DFT results

Experiment gives SnS2 (P-3m1) a highest zone-centre phonon of 339 cm⁻¹ (single crystal, room-temperature far-infrared reflectivity). Within PET-OMAD-S+D3(BJ) (machine-learned potential), SnS2 [P42/mnm] (remark: without LO-TO splitting) is found to have a top optical phonon of 367 cm⁻¹.

tetragonal NbRu (at 3 GPa) was studied in PET-OMat-S (machine-learned potential) (remark: without LO-TO splitting), where its top optical phonon equals 157 cm⁻¹.